Calculated properties

InGa4AlN6 [P3m1], neutral N vacancy (site 2 of 6), 36-atom cell / PBE / average nearest-neighbor outward relaxation at the defect site -0.042 Å / maximum atomic displacement in the host lattice 0.083 Å
cubic SnPdZr [F-43m, #216], neutral O_i, 24-atom simulation cell, with respect to the elemental phases / MACE-MPA-0+D3(BJ) (machine-learned potential) (remark: doubtful) / formation energy E_f -1.68 eV
(010)-oriented monoclinic AlIn3P4 surface [Cm, #8], d_slab = 4.1 Å / r²SCAN+rVV10 (remark: doubtful: it includes the strain energy of another functional's geometry) / surface formation energy 0.73 J m-2
tetragonal Th2AsPTe2 [P-4m2, #115] / r2SCAN / density 8.412 g/cm³ / mean distance to the closest neighbouring atom 3.082 Å / mean interatomic distance between arsenic and its 8 nearest neighbouring atoms 3.016 Å / mean interatomic distance between phosphorus and its 8 nearest neighbouring atoms 3.016 Å
Co3NiSi8 [Pm-3m] / r2SCAN / density of states within about 0.4 eV of the Fermi energy 0.263 states/eV per atom
cubic Pa3Sb4 [I-43d, #220] / PBEsol / bulk modulus 100 GPa
hexagonal MoWS2Se2 [P-6m2, #187], with +1.5% equibiaxial strain parallel to (0001) in the ordered crystal's frame / PBE+D3(BJ) / length of lattice vector a 3.262 Å / unit-cell edge length c 12.35 Å
HfTaS2Te2 [P2/m], sheet, 1 layer / MACE-MPA-0 (machine-learned potential) (remark: doubtful: it includes the strain energy of another functional's geometry) / E_form -0.93 eV atom⁻¹
orthorhombic GeSi4 [Imma, #74] / r2SCAN / length of lattice vector a 3.875 Å / unit-cell edge length b 3.878 Å / unit-cell edge length c 27.38 Å
corundum-type In2O3 [R-3c], (0001) surface, 14.5 Å film / PBEsol / calculated smallest direct gap 1.236 eV; vs experiment: bulk In2O3 (cubic, Ia-3): band gap 2.8 eV
(100)-oriented tetragonal Hg4CdTe5 surface [I-4m2, #119], d_slab = 4.7 Å / PBEsol+D3 / IP 5.16 eV
trigonal Co3Ti3GeSi2 [P31m, #157], neutral V_Ti, 27-site supercell / rSCAN / density of states within about 0.4 eV of the Fermi energy 0.652 states/eV per atom
(10-10)-oriented rhombohedral NbHfC2 surface [R-3m, #166], d_slab = 5.5 Å / PBEsol / electron work function 4.06 eV
trigonal Mo2Hf2Se5Te3 [P3m1, #156] / rev-vdW-DF2 / density of states within about 0.4 eV of the Fermi energy 0.403 states/eV per atom
monoclinic PdPt2IrSi4 [Pm, #6], Al_Si (site 3 of 4), substituted fraction x = 1/16 / PBEsol / length of lattice vector a 5.477 Å / unit-cell edge length b 3.550 Å / unit-cell edge length c 6.007 Å / average bond length at the dopant site (8 nearest neighbors) 2.615 Å / relative change in volume per atom 0.238 %
(11-20)-oriented rhombohedral Zr2Hf2C3N surface [R-3m, #166], d_slab = 8.2 Å / r²SCAN+rVV10 / density of states within about 0.2 eV of the Fermi energy 0.246 states/eV per atom
rhombohedral Al2Sc3N5 [R-3m, #166], neutral V_Al, 40-site supercell / PBEsol / average nearest-neighbor outward relaxation at the defect site 0.115 Å / maximum atomic displacement in the host lattice 0.118 Å
MnFeGaBi [Pmn21], (100) surface, 6.2 Å film / PBEsol / density of states within about 0.2 eV of the Fermi energy 0.733 states/eV per atom / spin polarization ratio near the Fermi energy -37.06 % / largest single-site spin moment (m_max) 3.247 μ_B
SnSiGe2 [R3m], (11-20) surface, 4.2 Å film, hydrogen-capped / PBE / surface energy referenced to the bulk and molecular H2 0.253 J m-2
(001)-oriented η-Sn4Au surface [Ccce, #68], d_slab = 12.9 Å / LDA / electron work function 4.42 eV
B2NP [P3m1] / PBE / length of lattice vector a 2.897 Å / unit-cell edge length c 4.871 Å / density 3.124 g/cm³ / mean distance to the closest neighbouring atom 1.700 Å / mean interatomic distance between phosphorus and its 4 nearest neighbouring atoms 1.884 Å
hexagonal germanium carbide [P-6m2, #187], isolated sheet, 3 layers thick / HSE06@PBE / IP 5.34 eV
tetragonal tantalum nitride [I4_1md, #109] / SevenNet-0 (machine-learned potential) / average volume per atom 11.0 Å³ per atom; vs experiment: TaN (P6/mmm): volume 11.31 Å³/atom (diffraction)
Heusler Co2MnGe / vdW-DF-C09 / density of states within about 0.4 eV of the Fermi energy 0.446 states/eV per atom / largest single-site spin moment (m_max) 2.948 μ_B; vs experiment: ordered moment 3.6 μB (L21, for Mn)
MoSi2-type CuHf2 [I4/mmm, #139] / LDA / length of lattice vector a 3.109 Å / unit-cell edge length c 10.85 Å; vs experiment: a = 3.164, c = 11.153 Å (C11b)
monoclinic Bi2SbGaTe6 [Cm, #8] / r²SCAN+rVV10 / E_form -0.20 eV atom⁻¹
(100)-oriented orthorhombic IrWO4 surface [Cmmm, #65], d_slab = 13.2 Å / BLYP / density of states within about 0.2 eV of the Fermi energy 0.465 states/eV per atom
rhombohedral cadmium chloride [R-3m, #166], isolated sheet, 1L nanosheet / revPBE+D3(BJ) / electron affinity 3.80 eV
Hf3ZrAu6In6 [I-42m] / r2SCAN / density of states within about 0.4 eV of the Fermi energy 0.558 states/eV per atom / mixing enthalpy with respect to P-4m2 Zr2Au3In3 and P-4m2 Hf2Au3In3 5.890 meV atom⁻¹
WMoSi4 [C2/m], (100) surface, 7.9 Å film / optB88-vdW (remark: doubtful: it includes the strain energy of another functional's geometry) / surface formation energy 2.31 J m-2
(11-20)-oriented rhombohedral Ge3Si surface [R3m, #160], d_slab = 7.9 Å, hydrogen termination / LDA / electron affinity 3.51 eV
Mg2SnZnO4 [I4mm], (110) surface, 6.5 Å film / PBEsol / mean distance to the closest neighbouring atom 2.016 Å / extent of the slab's atomic coordinates along the surface normal 5.064 Å / minimum distance between any two atoms 1.948 Å